γ′-TaCo3 / r2SCAN meta-GGA / volume 11.8 A^3/atom; vs measured: volume = 12.36 Å³/atom (diffraction)
Hf6N5H (space group C2/m), no spin / r2SCAN meta-GGA / mass per unit volume 13.67 g/cm³ / cohesive energy per atom 6.98 eV/atom / electronic DOS g(E_F) 0.331 per eV per atom
Y2O2Te (space group I4/mmm), (103) surface / r2SCAN meta-GGA / surface formation energy 0.80 J/m²
SrIn (space group #63) / r2SCAN meta-GGA / enthalpy of formation -0.56 eV/atom
Zn8P8TeSe8S15 (space group #1) / r²SCAN+D4 / modulus of elasticity in shear 17 GPa / Young's modulus 42 GPa
gamma-Nb4N3, copper dissolved at low concentration / r2SCAN meta-GGA / solution enthalpy ΔH_sol of copper 1.88 eV / solution energy of Cu referenced to its chemical potential at saturation 1.88 eV / ΔV_rel(Cu) -1.1 Å³ / heat of solution at saturation minus that from the element 0.00 eV
ScHf2Sb (space group #82) / r2SCAN meta-GGA / average surface energy of the equilibrium crystal shape 1.42 J/m² / area fraction of the dominant facet family in the Wulff shape 33.6 % / flatness of the minimum-surface-energy crystal shape 1 / elongation of the equilibrium crystal habit 1.11 / sphericity of the equilibrium crystal shape 0.96 / formation energy of a 5-nanometer particle -0.274 eV/atom
SrMg5Ge2 (space group #71) / DFT-LDA / mass per unit volume 3.32 g/cm³ / signed distance to the hull of all other phases (positive above) 32 meV per atom / electronic DOS g(E_F) 0.31 per eV per atom
Aurivillius-phase strontium bismuth tantalate (space group #36) / HSE06 hybrid DFT / theoretical smallest direct band-gap energy E_g,dir 3.75 eV / theoretical band gap including spin-orbit coupling 3.74 eV; vs measured: band gap = 3.94 eV (photoconductivity)
Sr2Pt3CuSi4 (space group P-4m2) / r2SCAN meta-GGA / modulus of elasticity in shear 49 GPa / Young's modulus 129 GPa
NH4SnBr3 (space group Pnma) / r²SCAN+rVV10 / mass per unit volume 3.80 g/cm³ / signed distance to the hull of all other phases (positive above) 4 meV per atom / cohesive energy per atom 3.12 eV/atom
(10-12) Hf2NbC3 surface (space group #164) / RPBE / RPBE adsorption energy of H -0.189 eV